According to HSE06, bismuth zinc oxyborate (Bi2ZnB2O7) (space group Pba2) has a static dielectric constant ε_0 of 20.8. Experimentally, it has a static permittivity of 18.5 (orthorhombic, single crystal, 298 K, component eps22, constant stress).
According to HSE06, cristobalite-type BPO4 (space group I-4) has a static dielectric constant ε_0 of 4.6.
According to r2SCAN+rVV10, wurtzite cadmium selenide (space group P63mc) has a static dielectric constant ε_0 of 9.7. In experiments on it, the static permittivity is 10.6 (hexagonal, 298 K).
According to PBE+D3, HoFeO3 (space group Pnma) has a static dielectric constant ε_0 of 49.9.
According to HSE06, Na2MoO4 (space group Fd-3m) has a static dielectric constant ε_0 of 6.5. As measured, Na2MoO4 (Fd-3m) has a static permittivity of 4.1 (α, ceramic, at 13.394 GHz, sintered at 660 °C).
At the r2SCANh level, Ca2MgSi2O7 (space group P-421m) shows a static dielectric constant ε_0 of 10.4. Measurements on it find a static permittivity of 8 (along c, 295 K, capacitance).
At the r2SCANh level, MgGa2S4 (space group C2/c) shows a static dielectric constant ε_0 of 9.0.
According to r²SCAN, double perovskite strontium yttrium tantalate has a static dielectric constant ε_0 of 26.3. Experimentally, Sr(Y0.5Ta0.5)O3 (alloy, perovskite) has a static permittivity of 28 (ceramic, microwave frequency).
According to r2SCAN+D3, CaTe2O5 (space group P21/c) has a static dielectric constant ε_0 of 12.6. In experiments on CaTe2O5 (phase not stated), the static permittivity is 19.3 (ceramic, at 10 GHz).
According to r2SCAN+D4, calciotantite (CaTa4O11) has a static dielectric constant ε_0 of 36.8. When CaTa4O11 (P6322) is measured, the static permittivity is 30 (in the basal plane, LCR meter).
According to RPBE, rock-salt RbI (space group Fm-3m) has a static dielectric constant ε_0 of 6.9. Experiment gives it a static permittivity of 4.79 (NaCl structure, 200 K).
At the revPBE level, scheelite calcium tungstate shows a static dielectric constant ε_0 of 12.4. As measured, it has a static permittivity of 10 (ceramic, microwave frequency, sintered 1150 C).
At the PBE+D3 level, sodium hexafluoroaluminate (Na3AlF6) (space group P21/c) shows a static dielectric constant ε_0 of 6.6. Experimentally, it has a static permittivity of 6 (bulk value).
According to HSE06, Ba2TbNbO6 (space group I4/m) has a static dielectric constant ε_0 of 46.2. Experiment gives Ba(Tb0.5Nb0.5)O3 (alloy, perovskite) a static permittivity of 39 (ceramic, at microwave frequencies).
According to HSE06, ZnTe (space group F-43m) has a static dielectric constant ε_0 of 10.1. In experiments on it, the static permittivity is 9.7 (zincblende, 300 K).
At the GGA-PBE level, scheelite-type CaMoO4 (space group I41/a) shows a static dielectric constant ε_0 of 12.3. Measurements on it find a static permittivity of 9.5 (ceramic, microwave, sintered with Y2O3-Li2O aid at 775 C).
According to GGA-PBEsol, cubic strontium fluoride has a static dielectric constant ε_0 of 7.3. Measurements on it find a static permittivity of 6.5 (300 K, 500 Hz to 100 GHz).
According to GGA-PBEsol, wurtzite ZnS (space group P63mc) has a static dielectric constant ε_0 of 8.8. Experiment gives ZnS (cubic, F-43m) a static permittivity of 8 (298 K).
According to PBE0, rhombohedral perovskite praseodymium aluminate has a static dielectric constant ε_0 of 23.4. Measurements on PrAlO3 (R-3c) find a static permittivity of 23.2 (at microwave frequency).
At the r²SCAN level, rock-salt AgBr (space group Fm-3m) shows a static dielectric constant ε_0 of 12.4. In experiments on AgBr (Fm-3m), the static permittivity is 13.1 (at 2 MHz).
At the r2SCAN+D4 level, zinc-blende GaAs (space group F-43m) shows a static dielectric constant ε_0 of 13.3. Experiment gives GaAs (F-43m) a static permittivity of 13.2 (298 K).
At the LDA level, calcium metavanadate (CaV2O6) (space group C2/m) shows a static dielectric constant ε_0 of 11.8. As measured, CaV2O6 (C2/m) has a static permittivity of 10.2 (ceramic, microwave frequency).
According to LDA, NaBa4Sb3O12 (space group Im-3m) has a static dielectric constant ε_0 of 23.4. When NaBa4Sb3O12 (Im-3m) is measured, the static permittivity is 14.8 (cubic, at 1 MHz).
According to r2SCAN+D4, beryllium silicate (Be2SiO4) (space group R-3) has a static dielectric constant ε_0 of 5.9. Experiment gives it a static permittivity of 6.21 (phenakite).
At the BLYP level, BaGd2CuO5 (space group Pnma) shows a static dielectric constant ε_0 of 28.2. In the lab, it shows a static permittivity of 16 (ceramic, microwave frequency).
According to r2SCANh, perovskite neodymium scandate has a static dielectric constant ε_0 of 22.7. As measured, NdScO3 (Pnma) has a static permittivity of 27 (perovskite, polycrystal).
At the r2SCAN+D3, with HSE06's ε∞ level, CoTa2O6 (space group P42/mnm) shows a static dielectric constant ε_0 of 31.2. As measured, it has a static permittivity of 29 (ceramic, at microwave frequency).
According to PBEsol+U, CdCl2-type nickel chloride (remark: on the crystal relaxed again in that, with a U of 6.2 eV on Ni; relaxed again to a c axis 9% longer than its ground state's) has a static dielectric constant ε_0 of 5.1.
At the GGA-PBE level, distorted-rutile niobium dioxide (space group I41/a) shows a static dielectric constant ε_0 of 40.0. As measured, it has a static permittivity of 28 (low-temperature phase (distorted rutile), in the basal plane, 298 K, IR reflectance oscillator fit).
According to r2SCAN+D4, zirconium triselenide (ZrSe3) (space group P21/m) has a static dielectric constant ε_0 of 12.2.
At the GGA-PBEsol level, PrScO3 (space group Pnma) shows a static dielectric constant ε_0 of 25.0. In experiments on PrScO3 (Pnma), the static permittivity is 29 (film, along b, microwave microscopy).
According to r2SCAN+D4, Ba2ZnSi2O7 (space group C2/c) has a static dielectric constant ε_0 of 8.8. As measured, Ba2ZnSi2O7 (C2/c) has a static permittivity of 8.09 (polycrystal, microwave measurement at 12.5 GHz).